Simulation summary

According to PBEsol+DMFT, GaNi$_{5}$P in P4/mmm, No. 123 ((100) in-plane biaxial strain of +1%) has a largest persistent d-electron local moment in the paramagnet of 0.037 μB, a maximum short-time (τ = 0) d-shell moment of 0.994 μB and a quasiparticle mass enhancement 1/Z of 1.339.
According to LAK, Br$_{3}$PbTl in R-3c, No. 167 (remark: doubtful: it includes the strain energy of another functional's geometry) has a total-energy difference E − E_Pnma of 41.66 meV/atom.
At the r²SCAN level, Ga$_{2}$PtSiSr in I4mm, No. 107 shows an electronic DOS in a window of about ±0.2 eV centered on the Fermi energy of 0.372 states/eV per atom.
According to PBEsol, GeO$_{7}$SnY$_{2}$ in Cm, No. 8 has a theoretical band gap E$_{g}$ of 3.4 eV.
According to HSE06, NaAg2AlH6 in Fm-3m has a heat of formation of 0.3 eV per atom.
At the PBEsol level, Ag5Pd3 in P2/m (on the lattice of Ag5Cu3) shows an electronic DOS in a window of about ±0.2 eV centered on the Fermi energy of 0.375 states/eV per atom.
According to HSE03, Ba$_{4}$ISbTe$_{2}$ in F222, No. 22 has a theoretical band gap E$_{g}$ of 0.7 eV.
In the lab, Al3Ga2N5 (alloy, P63mc) shows a band gap of 5.0 eV (film, 10 K, band-edge photoluminescence peak). At the revTPSS level, Al3Ga2N5 in I-4m2 shows a theoretical band gap E$_{g}$ of 2.8 eV.
At the mTASK level, CGeZr$_{2}$ MAX phase ((0001) in-plane biaxial strain of +2.25%) shows a theoretical band gap E$_{g}$ of 0.0 eV.
At the r²SCAN level, CdHg3Se3Te in Amm2 shows a heat of formation of -0.3 eV per atom.
According to LDA, Pd$_{4}$RhZn$_{5}$ in P4/mmm, No. 123 ([001] axis strained uniaxially by +3%) has a theoretical band gap E$_{g}$ of 0.0 eV.
According to r²SCAN, YHfTaO6 in P-31c (remark: doubtful) has a directionally averaged hole effective mass (harmonic mean) of 2.067 m_0.
According to PBEsol, Ag$_{8}$Ni in I4/mmm, No. 139 (remark: doubtful: two programs disagree under PBEsol) has a refractive index at a wavelength of 193 nm of 0.997.
At the PBEsol level, Ir$_{3}$La$_{2}$NiP$_{4}$ in P-4m2, No. 115 (strained +1.2% in shear between [110] and [001]) shows an electronic DOS in a window of about ±0.2 eV centered on the Fermi energy of 0.567 states/eV per atom, a strain energy of 0.693 meV/atom and a shearing stress (τ) of 1.124 GPa.
According to LDA, S$_{6}$SnTaZr in Cm, No. 8 ((001) in-plane biaxial strain of -1%) has an electronic DOS in a window of about ±0.2 eV centered on the Fermi energy of 0.250 states/eV per atom.
At the r²SCAN level, MoOs$_{3}$ in Pmmn, No. 59 ((100)-plane biaxial strain: +1.5%, cell clamped out of plane) shows an electronic DOS in a window of about ±0.2 eV centered on the Fermi energy of 0.763 states/eV per atom, a strain energy of 17.23 meV/atom and an average of the two in-plane principal stresses (tension taken as positive) of 12.26 GPa.
According to LDA, C$_{2}$Sc$_{3}$ in R-3m, No. 166 has an electronic DOS in a window of about ±0.2 eV centered on the Fermi energy of 0.378 states/eV per atom.
At the r2SCAN+D3(BJ) level, Hf$_{2}$NbS$_{3}$Te$_{3}$ in P3m1, No. 156 ((0001) in-plane biaxial strain of -2%) shows a volume of 24 Å^3/atom.
According to PBEsol, GeRu in C2/m, No. 12 has a volume of 15 Å^3/atom.
At the HSE06 level, GeN$_{8}$PbSi$_{4}$ in I-4, No. 82 (strained +4.5% in shear between [100] and [001]) (remark: doubtful) shows a directionally averaged hole effective mass (harmonic mean) of 1.349 m_0.
According to MACE-MPA-0 (machine-learned potential), CoMo$_{3}$Ni$_{2}$Si$_{3}$ in P3m1, No. 156 has a lowest optical-branch frequency at the BZ center (negative for an imaginary mode) of 55.49 1/cm.
In the lab, unstrained NbSe2 (P-6m2) shows a volume of 21.56 Å³/atom (diffraction). According to r2SCAN+D3(BJ), NbSe$_{2}$ in P6$_{3}$/mmc, No. 194 ((0001) in-plane biaxial strain of -3%) has a volume of 21 Å^3/atom.
At the HSE06+D3 level, Pb4H6Cl10Si4 in P-1 (at 3 GPa) shows a theoretical band gap E$_{g}$ of 2.7 eV.
At the HSE06 level, CdCsLiSe$_{2}$ in Cm, No. 8 shows a volume of 29 Å^3/atom.
According to HSE06, Ag$_{2}$NbO$_{4}$Tl in I-42m, No. 121 (keeping the Na$_{2}$TlNbO$_{4}$ lattice) has a theoretical band gap E$_{g}$ of 3.3 eV.
At the rev-vdW-DF2 level, ordered Ga$_{0.5}$Sc$_{0.5}$B$_{3}$N$_{4}$ in Pmm2, No. 25 (P = 1 GPa) shows a volume of 10 Å^3/atom.
According to SevenNet-0 (machine-learned potential), FeAlGe in P42/mmc has a lowest optical-branch frequency at the BZ center (negative for an imaginary mode) of -89.58 1/cm.
According to SevenNet-0 (machine-learned potential), CoCu$_{15}$ in P-6m2, No. 187 has a bulk modulus B of 143 GPa.
According to LDA, C$_{6}$H$_{9}$N$_{3}$S$_{2}$ in P2$_{1}$, No. 4 ((001)-plane biaxial strain: +2.4%, cell clamped out of plane) has an electron band mass of 2.76 m_0.
At the HSE06 level, Al$_{2}$MoTi$_{3}$ in P-3m1, No. 164 ([0001] axis strained uniaxially by +0.75%) (remark: doubtful: the average over energy may be far from the value at the Fermi level itself, and can even change the other way) shows an electronic DOS in a window of about ±0.2 eV centered on the Fermi energy of 0.210 states/eV per atom.
According to PBEsol, As$_{2}$NaO$_{7}$Sc in C2, No. 5 ((001) in-plane biaxial strain of +1%) has a strain energy of 0.881 meV/atom and an average of the two in-plane principal stresses (tension taken as positive) of 1.216 GPa.
Experiment gives GaY (Cmcm) a volume of 23.79 Å³/atom (diffraction). At the r²SCAN level, GaY in Cmcm, No. 63 shows a volume of 24 Å^3/atom.